We ran GGA-PBE on Ag3Pb (Pm-3m) (remark: doubtful) and found that its electronic density of states near the Fermi level (within about 0.4 eV) is 0.315 states/eV per atom.
We ran PET-OMAD-S (machine-learned potential) on ordered InSb0.25As0.75 (P-43m) and found that its B0 is 52 GPa.
We ran r²SCAN on B2 RuGa (Pm-3m) (at 6 GPa) and found that its ρ(300 K) is 9.0 μΩ cm.
We ran rev-vdW-DF2 on C (R-3m) ((0001) plane strained biaxially by -4.5%) and found that its lattice parameter along the a axis is 2.354 Å, its c is 19.99 Å, its ρ_calc is 2.495 g/cc, its average nearest-neighbor distance is 1.359 Å, its minimum distance from C to its nearest neighbors is 1.359 Å and its distance from carbon to the furthest atom in its first coordination sphere is 1.359 Å. When unstrained C (fcc) is measured, the density is 3.515 g/cm³.
We ran PET-OMat-S (machine-learned potential) on zinc-blende InP (-1.5% uniaxial strain parallel to [001]) and found that its Tr(κL)/3 at 300 K is 66.54 W m⁻¹ K⁻¹, its phonon thermal conductivity perpendicular to the c-axis at 300 K is 66.06 W m⁻¹ K⁻¹, its c-axis phonon thermal conductivity κph at T = 300 K is 67.50 W m⁻¹ K⁻¹ and its average lattice thermal conductivity of the isotopically pure crystal at 300 K is 67.13 W m⁻¹ K⁻¹. In experiments on unstrained InP (F-43m), the thermal conductivity is 68 W/(m K) (300 K, handbook value). In experiments on unstrained InP (cubic, F-43m), the thermal conductivity is 68 W/(m K) (300 K).
We ran r²SCAN on YP6 (Pm-3m) and found that its volume per atom is 25.5 Å3/atom.
We ran GGA-PBEsol on TiCoCu2 (P4mm) and found that its intraband plasma frequency ωp (isotropic average) is 3.513 eV, its ωp (basal plane) is 4.050 eV, its c-axis unscreened plasma energy is 2.054 eV, its directionally averaged resistivity–mean free path product is 14.99 10⁻¹⁶ Ω m², its ρλ perpendicular to the c-axis is 11.26 10⁻¹⁶ Ω m² and its c-axis resistivity scaling figure of merit (ρ0λ) is 44.40 10⁻¹⁶ Ω m².
We ran LDA on Ruddlesden-Popper Ba2ZrO4 (I4/mmm) and found that its volume per atom is 16.2 Å3/atom. As measured, it has a volume of 17.16 Å³/atom (diffraction).
We ran GGA-PBEsol on Ti2AlN (P6_3/mmc) ((0001) plane strained biaxially by +2.4%) and found that its phonon resistivity ρph perpendicular to c at T = 300 K is 18.25 μΩ cm, its phonon contribution to the c-axis resistivity at 300 K is 25.41 μΩ cm, its total EPC strength λ is 0.286 and its electronic MFP λe (T = 300 K) is 7.836 nm. Measurements on unstrained Ti2AlN (211 MAX phase, P63/mmc) find a resistivity of 34.3 μΩ cm (300 K, sample b, residual resistivity ratio 2.8). Measurements on unstrained Ti2AlN (P63/mmc) find a resistivity of 25 μΩ cm (300 K, residual resistivity ratio 8.6).
When TaMo2 (I4/mmm) is calculated with EAM (force field), the volume per atom is 16.3 Å3/atom.
When CsCl-type TiOs is calculated with LDA, the electronic density of states near the Fermi level (within about 0.2 eV) is 0.220 states/eV per atom.
We ran GW (G₀W₀@PBE) on CaCN2 (R-3m) ((0001) plane strained biaxially by +1.6%) and found that its calculated lowest direct bandgap is 6.026 eV.
We ran GGA-PBEsol on Mo2CSi (P-6m2) and found that its wavenumber of the lowest-lying optical phonon at the Brillouin zone centre (negative if imaginary) is 190.9 cm^-1, its phonon resistivity ρph perpendicular to c at T = 300 K is 25.78 μΩ cm, its phonon contribution to the c-axis resistivity at 300 K is 15.05 μΩ cm, its total EPC strength λ is 0.330 and its electronic MFP λe (T = 300 K) is 7.383 nm.
When KZnAs (P-6m2) is calculated with GW (G₀W₀@PBEsol), the calculated bandgap is 0.98 eV.
When D022 VAl3 ((001) plane strained biaxially by +1%) is calculated with GGA-PBE (remark: doubtful), the electronic density of states near the Fermi level (within about 0.2 eV) is 0.210 states/eV per atom.
When TiAgPt2 (P-6m2) (on the lattice of TiAgAl2) is calculated with r²SCAN, the electronic density of states near the Fermi level (within about 0.2 eV) is 0.562 states/eV per atom, the average vF is 5.867 10⁵ m/s, the spin polarisation of the electronic states near the Fermi level is 8.44 % and the largest on-site spin moment is 0.605 μB.
We ran EAM (force field) on Ta (Im-3m) ((001) plane strained biaxially by +0.75%) and found that its volume per atom is 18.1 Å3/atom. As measured, unstrained Ta (Im-3m) has a volume of 18.01 Å³/atom (diffraction).
We ran GFN1-xTB (tight binding) on alpha-Ti (P6_3/mmc) ((0001) plane strained biaxially by -1.6%) (remark: without LO-TO splitting) and found that its top zone-centre optical mode is 303 cm^-1.
We ran r²SCAN on L12 PdCu3 ((001) plane strained biaxially by -0.8%) and found that its c-axis resistivity scaling figure of merit (ρ0λ) is 7.931 10⁻¹⁶ Ω m², its strain energy Es is 0.850 meV per atom and its mean in-plane stress σ∥ (positive = tensile) is -1.385 GPa.
We ran GGA-PBEsol on YCo2B2 (I4/mmm) and found that its electronic density of states near the Fermi level (within about 0.2 eV) is 0.327 states/eV per atom, its arithmetic mean of the Voigt and Reuss shear moduli is 115.6 GPa, its aggregate Young's modulus Y (VRH) is 277.0 GPa, its single-crystal elastic constant C11 is 347.3 GPa, its single-crystal elastic constant C12 is 112.3 GPa and its single-crystal elastic constant C13 is 79.04 GPa.
We ran r2SCAN+rVV10 on L11 PtCu (R-3m) (remark: doubtful: it includes the strain energy of another functional's geometry) and found that its formation energy is -0.19 eV per atom.
When zinc-blende Si0.5Ge0.5 (biaxially strained by -2.4% in the (001) plane, cell otherwise fixed) is calculated with GW (G₀W₀@PBE), the calculated bandgap is 0.84 eV. In experiments on Si0.5Ge0.5 (alloy, amorphous), the optical gap is 1.45 eV (film, hydrogenated a-Si,Ge:H, about 50 at.% Ge, glow discharge, Tauc plot).
We ran PET-OMAD-S (machine-learned potential) on Ni3Pb (Pm-3m) and found that its arithmetic mean of the Voigt and Reuss shear moduli is 60.78 GPa, its aggregate Young's modulus Y (VRH) is 162.0 GPa, its single-crystal elastic constant C11 is 224.8 GPa, its single-crystal elastic constant C12 is 129.9 GPa, its single-crystal elastic constant C44 is 71.72 GPa and its polycrystalline Poisson's ratio ν (Hill average) is 0.333.
When hexagonal TaB2 (at 8 GPa) is calculated with GGA-PBE, the electronic density of states near the Fermi level (within about 0.2 eV) is 0.324 states/eV per atom, the average vF is 8.884 10⁵ m/s, the intraband plasma frequency ωp (isotropic average) is 9.229 eV, the ωp (basal plane) is 9.120 eV, the c-axis unscreened plasma energy is 9.444 eV and the directionally averaged resistivity–mean free path product is 5.706 10⁻¹⁶ Ω m².
We ran GW (G₀W₀@PBE) on cubic SrF2 (Fm-3m) and found that its calculated bandgap is 10.18 eV.
We ran WC on W2N (I41/amd) (on the lattice of Ti2N) and found that its calculated bandgap is 0.00 eV.
When rock-salt CaO (at 4 GPa) is calculated with GGA-PBEsol, the electron band mass is 0.54 m_0. Measurements on CaO (phase not stated) at ambient pressure find an electron mass of 0.68 m_e (700 to 800 K, polaron, Hall mobility).
When LuCdGe (P6_3mc) is calculated with MACE-MPA-0 (machine-learned potential) (remark: doubtful: it relaxed to a cell whose proportions differ from the given one's by over 8%), the volume per atom is 21.8 Å3/atom.
We ran GW (G₀W₀@PBE) on ZnSiN2 (P3m1) and found that its calculated lowest direct bandgap is 1.973 eV.
We ran GGA-PBEsol on ordered AlP0.5As0.5 (P-4m2) and found that its lattice parameter along the a axis is 3.941 Å, its c is 5.570 Å, its ρ_calc is 3.069 g/cc, its average nearest-neighbor distance is 2.399 Å, its minimum distance from P to its nearest neighbors is 2.385 Å and its distance from phosphorus to the furthest atom in its first coordination sphere is 2.385 Å.
We ran GGA-PBE on K4ClF3 (Pm-3m) and found that its average electronic part of the relative permittivity is 2.028, its directionally averaged long-wavelength refractive index is 1.424 and its birefringence (ne − no) is 0.000.
When Zr2VN3 (P-3m1) is calculated with GGA-PBEsol (remark: doubtful), the formation energy is -1.61 eV per atom.